Computed values

PET-MAD-S 1.6 (machine-learned potential) predicts that BaCu$_2$O$_2$ in I4$_1$/amd, tetragonal has a mean atomic volume of 16.5 Å3/atom. As measured, it has a volume of 16.48 Å³/atom (diffraction).